Calculated properties

1. Cd1 Co3 N1 [Pm-3m]: vdW-DF-cx magnetic moment per atom 0.61 μB/atom
2. Mn2 O6 Zr1 [P-31m], at 10 GPa: r2SCAN meta-GGA (remark: not the ground state) magnetic moment per atom 0.67 μB/atom
3. Ir2 O6 Sr1 [P-31m], +1.8% shear strain between [11-20] and [1-100]: BLYP magnetic moment per atom 0.07 μB/atom
4. Ba2 Fe1 La1 O6 [Fm-3m]: EV93 (remark: not the ground state) magnetic moment per atom 0.30 μB/atom
5. Mg1 Mn6 Se5 Te2 [R3m]: HSE06 hybrid DFT (remark: not the ground state) magnetic moment per atom 2.14 μB/atom
6. Mn2 Se4 Sn1 [Cmmm], on the lattice of Mn2SnS4: PBEsol+SOC magnetic moment per atom 0.00 μB/atom
7. Mg3 Mn3 Se4 Te2 [P3m1], +1% biaxial strain in the (0001) plane: r2SCAN meta-GGA (remark: not the ground state) magnetic moment per atom 1.25 μB/atom
8. Co1 O3 Sr2 [Immm]: BEEF-vdW magnetic moment per atom 0.25 μB/atom
9. MnPtNi2 [I-4m2]: DFT (PBEsol) magnetic moment per atom 0.77 μB/atom
10. F1 Mn1 Te1 [P3m1], on the lattice of MnSeF: r2SCAN+rVV10 magnetic moment per atom 1.47 μB/atom
11. Pt8NiPd [P4/m]: LDA+SOC magnetic moment per atom 0.09 μB/atom
12. MnZnSe2 [P-4m2]: B1WC magnetic moment per atom 0.00 μB/atom
13. Al3 Co1 Rh2 Ti3 [P-62m]: DFT (PBEsol) magnetic moment per atom 0.04 μB/atom
14. Mn4Pd3Ni [P4/mmm]: HSE06 hybrid DFT magnetic moment per atom 2.38 μB/atom
15. BaCoPtP2 [I-4m2]: DFT (PBEsol) magnetic moment per atom 0.18 μB/atom
16. gadolinium niobate (GdNbO4) [P2/c]: optB86b-vdW+U magnetic moment per atom 1.17 μB/atom
17. Mn3 Nb2 Ti1 [P4/mmm], +0.5% uniaxial strain along [100]: r2SCAN+rVV10 magnetic moment per atom 0.08 μB/atom
18. tetragonal perovskite SRO [I4/mcm], -0.5% biaxial strain in the (110) plane: HSE06 hybrid DFT magnetic moment per atom 0.40 μB/atom; vs experiment: unstrained SrRuO3 (orthorhombic distorted perovskite (GdFeO3 type), Pnma): saturation moment per atom 0.28 μB (high-field magnetization)
19. Cr4 Ga1 Pt1 S8 [F-43m]: HSE12s (remark: doubtful: the run may have ended in a false, metastable or unconverged electronic or spin state) magnetic moment per atom 0.93 μB/atom
20. S5 Te1 V2 Zr1 [P3m1]: HSE06+D3(BJ) magnetic moment per atom 0.22 μB/atom
21. Au1 Ba1 Cu1 F6 [C2]: HSE03 magnetic moment per atom 0.00 μB/atom
22. Br6 Cu2 Mo1 [R-3], +1.2% biaxial strain in the (0001) plane: HSE06+D3(BJ) magnetic moment per atom 0.22 μB/atom
23. L12 FePd3 [Pm-3m], at 10 GPa: r2SCAN meta-GGA magnetic moment per atom 1.10 μB/atom; vs experiment: FePd3 (Cu3Au type, Pm-3m) at ambient pressure: saturation moment per atom 1.09 μB (0 K, ordered state)
24. Ag3 Au1 Ti2 [P4mm], on the lattice of Sc2AuAg3: HSEsol magnetic moment per atom 0.26 μB/atom